Computed values

Q: What does LDA give for Sc2InGaSe6 (space group R3)?
A: The electron band mass is 0.21 mₑ.

Q: What does PET-OMat-S (machine-learned potential) give for AuAgSn2 (space group Pmma)?
A: The VRH shear modulus G is 12.20 GPa and the Hill-averaged Young's modulus is 34.48 GPa.

Task: estimate the PET-OMAD-S (machine-learned potential) result for Au2PdIn3Sn6 (space group Cm) (-0.75% biaxial strain in the (100) plane).
Answer: V/N 25 Å³/atom

Q: What does BLYP give for MgZn2O3 (space group P3m1) (P3m1 order with 33% unlike pairs)?
A: The formation energy is -2.1 eV per atom.

Q: What does PBEsol give for Ge3Si5 (space group Cm)?
A: The V/N is 21 Å³/atom.

In the lab, unstrained La2O3 (P-3m1) shows a highest zone-centre phonon of 408 cm⁻¹ (single crystal, Raman spectroscopy).
Task: estimate the PBE result for hexagonal La2O3 (space group P-3m1) (under uniaxial strain of +2% in the [0001] direction, other dimensions fixed) (remark: without LO-TO splitting).
Answer: highest optical phonon frequency at Γ 418 cm-1

Q: What does GFN1-xTB (tight binding) give for Sn5SiGe6 (space group P3m1) (+1% biaxial strain in the (11-20) plane)?
A: The V/N is 28 Å³/atom.

Measurements on unstrained Bi2Te3 (tetradymite, R-3m) find an electron mass of 0.58 m_e (density-of-states).
Task: estimate the WC result for Bi2Te3 (space group R-3m) (-0.75% equibiaxial strain in (0001)) (remark: doubtful: the gap is so narrow that the bands may be inverted).
Answer: electron band mass 0.08 mₑ

Task: estimate the PBE result for Sr2ZrNbO6 (space group P4/mmm).
Answer: V/N 14 Å³/atom

When BP (zincblende, F-43m) at ambient pressure is measured, the static permittivity is 11 (300 K).
Task: estimate the r2SCAN result for wurtzite BP (space group P63mc) (at 10 GPa).
Answer: ε(0) 9

Q: What does PBE give for Heusler LiNi2Sn?
A: The C44 is 70.75 GPa and the Poisson's ratio from the Hill-averaged bulk and shear moduli is 0.390.

Q: What does r2SCAN give for Ba2TiSnO6 (space group Fm-3m) (+1.6% biaxial strain in the (001) plane)?
A: The energy difference ΔE with respect to the unstrained lattice is 6.458 meV/atom and the avg. in-plane stress (+ = tension) is 4.975 GPa.

Task: estimate the PBEsol result for Sr3PCl3 (space group Pm-3m).
Answer: lowest ω_opt(Γ) (< 0 if imaginary) 56.80 cm-1, ε_∞ (isotropic average) 4.462, directionally averaged long-wavelength refractive index 2.112 and birefringence n_∥ − n_⊥ relative to the optic axis 0.000

Q: What does WC give for Li2PdIn (space group F-43m) (on the lattice of Li2PdAl)?
A: The DOS at the Fermi level is 0.342 states/eV per atom and the mean carrier speed at the Fermi energy is 9.398 10⁵ m/s.

In experiments on LiInSe2 (Pna21), the band gap is 2.85 eV.
Task: estimate the LDA result for LiInSe2 (space group P3m1) (remark: doubtful: the gap is so narrow that the bands may be crossed or inverted).
Answer: calculated lowest direct bandgap 0.098 eV

Q: What does PET-OMat-S+D3(BJ) (machine-learned potential) give for GeHf5N8 (space group Pm) (remark: without LO-TO splitting)?
A: The highest optical phonon frequency at Γ is 873 cm-1.

Task: estimate the PET-OMat-S (machine-learned potential) result for Ge2Bi2Te5 (space group Cm) (-2% equibiaxial strain in (100)).
Answer: energy difference ΔE with respect to the unstrained lattice 6.230 meV/atom and avg. in-plane stress (+ = tension) -1.518 GPa

Q: What does PBE0@PBE give for Si2CGe (space group I-42d) (+0.75% equibiaxial strain in (100))?
A: The calculated energy band gap is 1.7 eV.

Task: estimate the EAM (force field) result for PtNi (space group Pmmn).
Answer: V/N 13 Å³/atom

In the lab, HfN (B1, Fm-3m) shows a formation enthalpy of -88.2 kcal/mol (298 K).
Q: What does PET-OMat-S (machine-learned potential) give for HfN (space group P63mc)?
A: The formation energy is -1.4 eV per atom.

Task: estimate the MACE-MPA-0 (machine-learned potential) result for La4Hf3O12 (space group R-3).
Answer: lowest ω_opt(Γ) (< 0 if imaginary) 63.94 cm-1

Experiment gives In3La (Pm-3m) a Debye temperature of 194 K (calorimetric, specific heat at 1.5-4.2 K).
Task: estimate the PBE result for In3La (space group Pm-3m).
Answer: Debye characteristic temperature from elastic data 216.7 K

Measurements on GaAs (F-43m) find a volume of 22.59 Å³/atom (diffraction).
Q: What does WC give for zinc-blende GaAs (space group F-43m)?
A: The V/N is 23 Å³/atom.

When CoFe (Pm-3m) is measured, the ordered moment is 3 μB (CuZn type, for Fe, ordered state).
Task: estimate the PBEsol result for B2 CoFe.
Answer: C12 177.8 GPa, maximum spin magnetic moment on a single atom 2.714 Bohr magnetons, Poisson's ratio from the Hill-averaged bulk and shear moduli 0.301, longitudinal acoustic velocity (polycrystalline average) 6.318 km/s, S-wave velocity of the polycrystalline material 3.370 km/s and Debye characteristic temperature from elastic data 504.6 K

Q: What does bond-order (force field) give for ZnTe (space group F-43m) (+2.4% biaxial strain in (001), no Poisson relaxation)?
A: The energy difference ΔE with respect to the unstrained lattice is 11.13 meV/atom and the avg. in-plane stress (+ = tension) is 2.493 GPa.

Q: What does rVV10 give for 1T-CrSe2?
A: The magnetization M is 0.7 μB/atom.

Q: What does SevenNet-0 (machine-learned potential) give for a 2D sheet of WSSe (in-plane strain: -2%, biaxial) (remark: without LO-TO splitting)?
A: The highest optical phonon frequency at Γ is 394 cm-1.

Experimentally, In (I4/mmm) has a volume of 26.02 Å³/atom (diffraction).
Task: estimate the r2SCAN result for bcc In.
Answer: V/N 26 Å³/atom

Task: estimate the PBEsol result for ZnCd3S3Se (space group P1) (P1-ordered, unlike-pair fraction 42%).
Answer: total-energy difference E − E(ordered Cm) -6.379 meV/atom

Experiment gives CsMnI3 (P63/mmc) a volume of 40.42 Å³/atom (diffraction).
Q: What does PET-OMat-S (machine-learned potential) give for CsMnI3 (space group P63/mmc)?
A: The V/N is 43 Å³/atom.

Q: What does PBEsol give for a 2D sheet of GaAlTe2 (in-plane strain: +1.6%, biaxial) (remark: doubtful)?
A: The electron affinity χ is 3.8 eV.

Q: What does PBEsol give for Ga2AlPAs2 (space group P3m1) (+1.5% biaxial strain in (11-20), no Poisson relaxation)?
A: The electron band mass is 0.06 mₑ.